Simulation summary

Compound; Space group; Case; Functional; Remark; Work function [eV]; lab value
ordered AlSb0.5As0.5; P4mm; 2D sheet, 3 layers; PBE+D3(BJ); doubtful; 4.3; -
NbP (niobium monophosphide); I41md; (110)-oriented surface, 3.5 Å film; TPSS; -; 4.2; -
MnP-type molybdenum monoarsenide; -; (100)-oriented surface, 12.1 Å film; PBE; -; 4.7; -
VNbS4; Cmmm; (100) surface, 16.4 Å film; PBE; -; 5.3; -
rock-salt tantalum monocarbide; -; (001)-oriented surface, 4.4 Å film; MS2; -; 3.3; work function 4.3 eV ((001) face, experiment quoted from Aizawa)
SnO (stannous oxide); -; Sb at the Sn position in a sheet, 5.56% Sb; PBEsol; -; 2.8; -
CoNi2Cu; P4mm; (110) surface, 7.1 Å film; LDA; -; 4.7; -
alpha-tungsten silicide; -; (110)-oriented surface, 13.7 Å film; PBE; -; 4.3; WSi2 (I4/mmm): work function 4.62 eV
NiS (nickel monosulfide); Fm-3m; (001)-oriented surface, 4.7 Å film; PBE; -; 5.0; -
ThCr2Si2-type Co2ScSi2; -; (100)-oriented surface, 7.5 Å film; LDA; -; 4.7; -
NbTiC2; R-3m; (10-10)-oriented surface, 4.5 Å film; PBEsol; -; 4.0; -
orthorhombic platinum monosilicide; -; (010)-oriented surface, 9.1 Å film; PBEsol; -; 5.0; PtSi (Pnma): work function 5.4 eV (300 K)
orthorhombic tungsten diphosphide; -; (010)-oriented surface, 22.2 Å film; PBE; -; 4.9; -
PdTa2S6; C2/m; 2D sheet, 1 layer; PBE+D3(BJ); -; 5.5; -
Al5Ni; Cmmm; (100)-oriented surface, 3.9 Å film; PBE; -; 4.3; -
delta′-niobium mononitride; P63/mmc; (10-10)-oriented surface, 7.5 Å film; WC; -; 3.9; NbN (phase not stated): work function 3.92 eV
SrGe2 (strontium digermanide); -; (11-20) thin film, about 8 Å thick; rSCAN; -; 3.7; -
rhombohedral Bi; R-3m; (11-20) surface, 11.5 Å film; PBE; -; 4.2; Bi (R-3m): work function 4.31 eV (298 K, photoelectric)
ordered In0.5Ga0.5Se0.5Te0.5; -; neutral Ga vacancy in a sheet, 36-atom cell; PBEsol; doubtful; 4.9; -
ordered Ta0.5Nb0.5C; P-6m2; (11-20)-oriented surface, 7.4 Å film; PBE; -; 4.1; -
SnAu; -; (10-10) thin film, about 8 Å thick, with Pd for the outermost Sn; PBEsol; -; 5.2; -
β-Ag2Te; P21/c; (001) surface, 15.2 Å film; PBE+D4; -; 4.2; -
ordered NbAs0.75P0.25; Cm; (010)-oriented surface, 5.1 Å film; PBEsol; -; 4.5; -
LaMnSi2; Cmcm; (001) surface, 6.0 Å film; PBEsol; -; 3.6; -